First-principles data

Formula  Space group  System  Method  Computed band gap [eV]  experimental value
orthorhombic WMoSe4  Pmma  (100)-plane biaxial strain: -1%  HSE06@PBE  1.2  Mo0.5W0.5Se2 (monolayer, P63/mmc): optical gap = 1.65 eV (monolayer, 12 K, photoluminescence)